{"compound": "stannite Cu₂CdGeSe₄", "space_group": "No. 121", "system": "substitutional Na on the Ge site (Na_Ge), 1 in every 4 substituted", "method": "r2SCAN meta-GGA", "unit cell dimension a [Å]": 5.766, "unit-cell edge length c [Å]": 11.31, "mean distance between the dopant and its 4 nearest neighbours [Å]": 2.683, "atomic volume change ΔΩ/Ω0 [%]": 1.752}
{"compound": "In₅GaNAs₅", "space_group": "No. 1", "system": "substitutional Al on the In site (Al_In) (site 5 of 5), 1 in every 10 substituted", "method": "r2SCAN meta-GGA", "unit cell dimension a [Å]": 4.095, "lattice parameter b [Å]": 7.139, "unit-cell edge length c [Å]": 10.88, "mean distance between the dopant and its 4 nearest neighbours [Å]": 2.442, "atomic volume change ΔΩ/Ω0 [%]": -1.950}
{"compound": "Ga2Al3N4P", "space_group": "I-4m2", "method": "r2SCAN meta-GGA", "unit cell dimension a [Å]": 3.293, "unit-cell edge length c [Å]": 22.53}
{"compound": "PtAgO₂", "space_group": "No. 10", "system": "substitutional Hg on the Ag site (Hg_Ag) (site 2 of 2), 1 in every 6 substituted", "method": "r2SCAN meta-GGA", "unit cell dimension a [Å]": 6.317, "lattice parameter b [Å]": 3.094, "unit-cell edge length c [Å]": 6.345, "mean distance between the dopant and its 2 nearest neighbours [Å]": 2.254, "atomic volume change ΔΩ/Ω0 [%]": 1.514}
{"compound": "In₅Ga₂P₂As₅", "space_group": "No. 44", "method": "DFT (PBEsol)", "unit cell dimension a [Å]": 4.173, "lattice parameter b [Å]": 29.18, "unit-cell edge length c [Å]": 5.907}
{"compound": "CdGeP₂ chalcopyrite", "system": "substitutional Sn on the Ge site (Sn_Ge), 1 in every 8 substituted", "method": "r2SCAN meta-GGA", "unit cell dimension a [Å]": 5.786, "unit-cell edge length c [Å]": 10.92, "mean distance between the dopant and its 4 nearest neighbours [Å]": 2.498, "atomic volume change ΔΩ/Ω0 [%]": 1.654}
{"compound": "RbTlCdSe₂", "space_group": "No. 12", "method": "r2SCAN meta-GGA", "unit cell dimension a [Å]": 17.73, "lattice parameter b [Å]": 4.445, "unit-cell edge length c [Å]": 9.993}
{"compound": "6H-Ba₃CaRu₂O₉", "method": "DFT (PBEsol)", "remark": "not the ground state", "unit cell dimension a [Å]": 5.855, "unit-cell edge length c [Å]": 14.27, "measured": "a = 5.9, c = 14.57 Å (diffraction)"}
{"compound": "Zn₂SnO₄", "space_group": "No. 65", "method": "r2SCAN meta-GGA", "unit cell dimension a [Å]": 5.707, "lattice parameter b [Å]": 8.933, "unit-cell edge length c [Å]": 3.230}
{"compound": "4H-SiC", "system": "substitutional Ag on the Si site (Ag_Si) (site 1 of 2), dopant: Ag, 25%", "method": "r2SCAN meta-GGA", "unit cell dimension a [Å]": 3.087, "unit-cell edge length c [Å]": 10.89, "mean distance between the dopant and its 4 nearest neighbours [Å]": 2.166, "atomic volume change ΔΩ/Ω0 [%]": 8.746}
{"compound": "Cr₂Ir", "space_group": "No. 227", "system": "substitutional Sb on the Cr site (Sb_Cr), 1 in every 16 substituted", "method": "r2SCAN meta-GGA", "unit cell dimension a [Å]": 6.707, "mean distance between the dopant and its 6 nearest neighbours [Å]": 2.496, "atomic volume change ΔΩ/Ω0 [%]": 3.521}
{"compound": "zinc blende ZnS", "space_group": "No. 216", "system": "substitutional Mn on the Zn site (Mn_Zn), 1 in every 16 substituted", "method": "HSE06 hybrid DFT", "unit cell dimension a [Å]": 5.439, "mean distance between the dopant and its 4 nearest neighbours [Å]": 2.420, "atomic volume change ΔΩ/Ω0 [%]": 0.749}
{"compound": "MgHg₂Zn₅S₈", "space_group": "No. 156", "system": "substitutional Al on the Zn site (Al_Zn) (site 4 of 5), 1 in every 15 substituted", "method": "r2SCAN meta-GGA", "unit cell dimension a [Å]": 3.910, "unit-cell edge length c [Å]": 26.10, "mean distance between the dopant and its 4 nearest neighbours [Å]": 2.297, "atomic volume change ΔΩ/Ω0 [%]": 0.760}
{"compound": "ScHfRuCo", "space_group": "No. 99", "system": "substitutional Nb on the Hf site (Nb_Hf), 1 in every 8 substituted", "method": "r2SCAN meta-GGA", "unit cell dimension a [Å]": 3.185, "unit-cell edge length c [Å]": 6.362, "mean distance between the dopant and its 14 nearest neighbours [Å]": 2.901, "atomic volume change ΔΩ/Ω0 [%]": -0.266}
{"compound": "MgHg₂STe₂", "space_group": "No. 8", "system": "substitutional P on the Te site (P_Te) (next to 3 Hg and 1 Mg), 1 in every 12 substituted", "method": "r2SCAN meta-GGA", "unit cell dimension a [Å]": 14.73, "lattice parameter b [Å]": 4.398, "unit-cell edge length c [Å]": 6.283, "mean distance between the dopant and its 4 nearest neighbours [Å]": 2.485, "atomic volume change ΔΩ/Ω0 [%]": -1.972}
{"compound": "NaCl-type AmAs", "method": "DFT (PBEsol)", "unit cell dimension a [Å]": 5.812, "density [g/cc]": 10.76, "mean nearest-neighbor separation [Å]": 2.906, "average distance between As and its 6 nearest neighbours [Å]": 2.906, "measured": "a = 5.874 Å (NaCl type)"}
{"compound": "Y₂Ni₂O₇", "space_group": "No. 227", "system": "substitutional S on the O site (S_O) (next to 2 Ni), 1 in every 28 substituted", "method": "r2SCAN meta-GGA", "unit cell dimension a [Å]": 10.00, "mean distance between the dopant and its 2 nearest neighbours [Å]": 1.525, "atomic volume change ΔΩ/Ω0 [%]": 6.103}
{"compound": "orthorhombic perovskite ScAlO₃", "system": "substitutional Mn on the Sc site (Mn_Sc), 1 in every 8 substituted", "method": "r2SCAN meta-GGA", "unit cell dimension a [Å]": 5.199, "lattice parameter b [Å]": 7.249, "unit-cell edge length c [Å]": 4.907, "mean distance between the dopant and its 8 nearest neighbours [Å]": 2.246, "atomic volume change ΔΩ/Ω0 [%]": -0.371}
{"compound": "BeBr2", "space_group": "Ibam", "method": "r2SCAN+D3(BJ)", "unit cell dimension a [Å]": 5.512, "lattice parameter b [Å]": 10.40, "unit-cell edge length c [Å]": 5.527, "measured": "a = 5.569, b = 10.405, c = 5.543 Å (diffraction, on the paper's own axes)"}
{"compound": "CaNi₄B", "space_group": "No. 191", "system": "substitutional C on the B site (C_B), 1 in every 6 substituted", "method": "r2SCAN meta-GGA", "unit cell dimension a [Å]": 4.999, "unit-cell edge length c [Å]": 6.744, "mean distance between the dopant and its 6 nearest neighbours [Å]": 1.949, "atomic volume change ΔΩ/Ω0 [%]": -0.281}
{"compound": "Sn₅Ge₇", "space_group": "No. 8", "system": "substitutional Si on the Ge site (Si_Ge) (site 2 of 7), dopant: Si, 14.3%", "method": "r2SCAN meta-GGA", "unit cell dimension a [Å]": 22.11, "lattice parameter b [Å]": 4.254, "unit-cell edge length c [Å]": 7.004, "mean distance between the dopant and its 4 nearest neighbours [Å]": 2.524, "atomic volume change ΔΩ/Ω0 [%]": -1.103}
{"compound": "Ba₂SrCa", "space_group": "No. 216", "system": "substitutional Sc on the Ca site (Sc_Ca), 1 in every 8 substituted", "method": "r2SCAN meta-GGA", "unit cell dimension a [Å]": 9.580, "mean distance between the dopant and its 8 nearest neighbours [Å]": 3.959, "atomic volume change ΔΩ/Ω0 [%]": -1.994}
{"compound": "Hf₃Zr₂C₂N₃", "space_group": "No. 107", "method": "r2SCAN meta-GGA", "unit cell dimension a [Å]": 3.250, "unit-cell edge length c [Å]": 23.00, "density [g/cc]": 10.72, "mean nearest-neighbor separation [Å]": 2.283, "minimum interatomic distance [Å]": 2.251}
{"compound": "Zr₅O₈", "space_group": "No. 166", "method": "r2SCAN meta-GGA", "unit cell dimension a [Å]": 6.506, "unit-cell edge length c [Å]": 14.22, "density [g/cc]": 5.582, "mean nearest-neighbor separation [Å]": 2.154, "average distance between O and its 3 nearest neighbours [Å]": 2.166}
{"compound": "LaTaO4", "space_group": "Cmc21", "system": "Se substituting for O (site 4 of 4), 6.25% Se", "method": "HSE06 hybrid DFT", "unit cell dimension a [Å]": 3.907, "lattice parameter b [Å]": 15.45, "unit-cell edge length c [Å]": 5.735, "mean distance between the dopant and its 2 nearest neighbours [Å]": 2.551, "atomic volume change ΔΩ/Ω0 [%]": 5.290}
{"compound": "MgZnSi₂O₆", "space_group": "No. 15", "system": "substitutional In on the Zn site (In_Zn), 1 in every 4 substituted", "method": "r2SCAN meta-GGA", "unit cell dimension a [Å]": 9.721, "lattice parameter b [Å]": 9.104, "unit-cell edge length c [Å]": 5.297, "mean distance between the dopant and its 4 nearest neighbours [Å]": 2.228, "atomic volume change ΔΩ/Ω0 [%]": 1.419}
{"compound": "YSc₃As₄", "space_group": "No. 65", "method": "r2SCAN meta-GGA", "unit cell dimension a [Å]": 7.880, "lattice parameter b [Å]": 11.15, "unit-cell edge length c [Å]": 3.943, "density [g/cc]": 5.019, "mean nearest-neighbor separation [Å]": 2.759, "average distance between As and its 6 nearest neighbours [Å]": 2.788}
{"compound": "AgCuHgSnS₄", "space_group": "No. 82", "system": "substitutional Zn on the Cu site (Zn_Cu), 1 in every 8 substituted", "method": "r2SCAN meta-GGA", "unit cell dimension a [Å]": 5.768, "unit-cell edge length c [Å]": 11.11, "mean distance between the dopant and its 4 nearest neighbours [Å]": 2.346, "atomic volume change ΔΩ/Ω0 [%]": 0.738}
{"compound": "Ba₂CaRuO₆", "space_group": "No. 87", "system": "substitutional S on the O site (S_O) (site 2 of 2), 1 in every 18 substituted", "method": "DFT (PBEsol)", "remark": "not the ground state; doubtful", "unit cell dimension a [Å]": 5.946, "unit-cell edge length c [Å]": 8.345, "mean nearest-neighbor distance dNN of the dopant site [Å]": 2.288, "atomic volume change ΔΩ/Ω0 [%]": 3.868}
{"compound": "Ga₅Al₃Se₄S₄", "space_group": "No. 156", "system": "substitutional P on the S site (P_S) (site 1 of 4), 1 in every 12 substituted", "method": "r2SCAN+D3(BJ)", "unit cell dimension a [Å]": 3.680, "unit-cell edge length c [Å]": 31.41, "mean distance between the dopant and its 3 nearest neighbours [Å]": 2.309, "atomic volume change ΔΩ/Ω0 [%]": -0.313}
{"compound": "Ba₂V₃O₉", "space_group": "No. 4", "system": "substitutional Ta on the vanadium site (Ta_V) (site 2 of 3), 1 in every 6 substituted", "method": "r2SCAN meta-GGA", "unit cell dimension a [Å]": 8.241, "lattice parameter b [Å]": 6.039, "unit-cell edge length c [Å]": 9.356, "mean distance between the dopant and its 4 nearest neighbours [Å]": 1.850, "atomic volume change ΔΩ/Ω0 [%]": 1.660}
{"compound": "Cu2Al3", "space_group": "P-3m1", "system": "Bi substituting for Al (11-fold site), 1 in 18", "method": "r2SCAN meta-GGA", "unit cell dimension a [Å]": 4.136, "unit-cell edge length c [Å]": 5.108, "mean distance between the dopant and its 11 nearest neighbours [Å]": 2.907, "atomic volume change ΔΩ/Ω0 [%]": 4.052}